Simulation summary

compound  space group  case  method  remark  result  experiment
La3Cu2Li4  C2/m  -  HSE12  -  calculated bandgap 0.0 eV  -
oxygen (O)  Cmcm  starting from the P-1 structure  LDA  -  relative total energy (Cmcm phase taken as zero) -0.01 meV atom⁻¹  -
Ba2Y2O5  C2/m  on the lattice of Ba2Sc2O5  HSE06  -  calculated minimum vertical band gap 5.000 eV; median energy of optical excitations 10.52 eV  -
Au2AsBi  I-42d  on the lattice of Tl2AsBi  BEEF-vdW  -  electronic DOS in a window of about ±0.2 eV centered on the Fermi energy 0.890 states/eV per atom  -
CdSnSTe  P4/mmm  pressurized to 2 GPa  LDA  -  electronic DOS in a window of about ±0.2 eV centered on the Fermi energy 0.176 states/eV per atom; average v_F 7.699 10⁵ m/s  -
RbBrCl2  R-3m  (0001)-plane biaxial strain: -1%  HSE06  -  lattice parameter a 6.114 Å; c-axis lattice parameter 11.75 Å; D_calc 3.095 g/cc; mean nearest-neighbour distance 2.659 Å; smallest first-neighbour distance of bromine 2.381 Å; d_max from Br to its first coordination shell 2.381 Å  -
LiScTi2O6  R3  -  SevenNet-l3i5 (machine-learned potential)  -  volume 11 Å³/atom  -
Ga6P3AsSb2  P3m1  -  HSE06  -  calculated bandgap 0.4 eV  -
CaIn2As  P4/mmm  -  LAK  -  calculated bandgap 0.0 eV  -
IrCu2Al4  Cmmm  -  r2SCAN  -  elastic Debye temperature θ_D 501.3 K  -
chromium monosilicide (CrSi)  P21/c  -2% [100] uniaxial strain  PBEsol  -  volume 12 Å³/atom  unstrained CrSi (P213): volume = 12.33 Å³/atom (diffraction)
InAlSb2  R3m  -  GW (G0W0 from PBE)  -  calculated bandgap 1.0 eV  -
Fe3C2  Cmcm  -  SevenNet-l3i5 (machine-learned potential)  -  bulk modulus 283 GPa  -
RbYS2  R-3m  +1.2% [11-20]/[0001] shear strain  r2SCAN  -  strain energy 0.344 meV atom⁻¹; σ_shear 0.335 GPa  -
AuTaBr6  R-3  -  PBEsol  -  m_e* 0.89 mₑ  -
Zn4SSe2Te  R3m  -  AK13  -  m_e* 0.24 mₑ  -
Ga3PAs2  C2/m  C2/m atomic arrangement with 50% mixed pairs  BEEF-vdW  -  volume 19 Å³/atom  -
Sn3WSe8  R-3m  -  r2SCAN+rVV10  -  formation energy from the elements -0.4 eV atom⁻¹  -
Mg2PbSnTe4  P2/m  -  PET-OMat-S (machine-learned potential)  -  bulk modulus 42 GPa  -
Ti3Co13  P-6m2  pressurized to 16 GPa  MACE-MPA-0 (machine-learned potential)  -  volume 11 Å³/atom  -
La2Co2Ga  R-3m  -  r2SCAN  -  formation energy from the elements -0.1 eV atom⁻¹  -
Fe6CN2  P-31m  at 15 GPa  HSE06  -  magnetization M 1.6 Bohr magnetons per atom  -
YIn2AlN4  I4/mmm  at the lattice parameters of ScIn2AlN4  PBEsol  -  calculated minimum vertical band gap 1.141 eV  -
AuZrPO5  C2/c  -  TM  doubtful: it includes the strain energy of another functional's geometry  formation energy from the elements -2.2 eV atom⁻¹  -